Simulation summary

With PBEsol, we obtain for platinous sulfide [P4₂/m, no. 84] (-1.5% isotropic strain within the (001) plane) a volume of 16.5 Å³ per atom. As measured, unstrained PtS (P42/mmc) has a volume of 18.36 Å³/atom (diffraction).
Calculations on Mg₂CdZnSe₂S₂ [C2, no. 5] with r2SCAN-L yield a theoretical band gap of 2.32 eV.
Calculations on La6SbAs3Se2 [C2] (on the lattice of Y6SbAs3Se2) with PET-OMAD-S (machine-learned potential) (remark: without LO-TO splitting) yield a highest zone-center phonon of 225 cm⁻¹.
Calculations on Hg₃Te₂F₂ [I2₁3, no. 199] with PBEsol (remark: without LO-TO splitting) yield a highest zone-center phonon of 183 cm⁻¹.
Calculations on HfNb₂C [Cmmm, no. 65] with LAK yield a density of states within about 0.2 eV of the Fermi level of 0.466 states/eV per atom and a mean Fermi velocity of 4.331 10⁵ m/s.
With r2SCAN, we obtain for SrEuIr₄Ge₄ [Cmmm, no. 65] a density of states within about 0.4 eV of the Fermi level of 0.673 states/eV per atom, a spin polarisation near the Fermi level of 61.04 %, a shear modulus (Hill average) of 76.98 GPa, a Young's modulus (Hill average) of 188.8 GPa, a highest zone-centre vibration of the computed cell of 252.6 cm⁻¹ and a largest spin moment on one atom of 6.817 μB.
Calculations on TaNb₂Co₆Ga₃ [Immm, no. 71] with HSE06 yield a volume of 13.2 Å³ per atom.
With r2SCAN, we obtain for Ti₂Te [I4/mmm, no. 139] a density of states within about 0.2 eV of the Fermi level of 0.685 states/eV per atom, a mean Fermi velocity of 4.105 10⁵ m/s, a Drude plasma energy (mean over directions) of 4.306 eV, a Drude plasma energy (in the basal plane) of 4.049 eV, a Drude plasma energy (along c) of 4.778 eV and a resistivity times mean free path, ρλ (mean over directions) of 12.02 10⁻¹⁶ Ω m².
With vdW-DF2, we obtain for AlB2-type BaGa₂ a density of states within about 0.2 eV of the Fermi level of 0.640 states/eV per atom and a mean Fermi velocity of 2.861 10⁵ m/s.
Calculations on Sn₂Si₇C [R3m, no. 160] (+1.5% isotropic strain within the (0001) plane) with r2SCAN yield a lattice constant a of 3.924 Å, a lattice constant c of 47.51 Å, a density of 3.507 g/cm³, a mean distance to the nearest neighbour of 2.284 Å, a shortest distance from Si to its first shell of neighbours of 1.899 Å and a longest distance from Si to its first shell of neighbours of 2.620 Å.
With PET-OMat-S (machine-learned potential), we obtain for Ta₂Nb₂AsN₃ [Pmm2, no. 25] a shear modulus (Hill average) of 129.9 GPa, a Young's modulus (Hill average) of 333.5 GPa, a Poisson's ratio (Hill average) of 0.284, a longitudinal speed of sound in a polycrystal of 6.295 km/s, a transverse speed of sound in a polycrystal of 3.458 km/s and an elastic Debye temperature of 491.9 K.
With PBEsol, we obtain for BaYSb [P4/nmm, no. 129] a density of 5.582 g/cm³, a mean distance to the nearest neighbour of 3.304 Å, a lattice constant a of 4.748 Å, a lattice constant c of 9.184 Å and a mean distance from the Y site to its 8 nearest neighbours of 3.274 Å.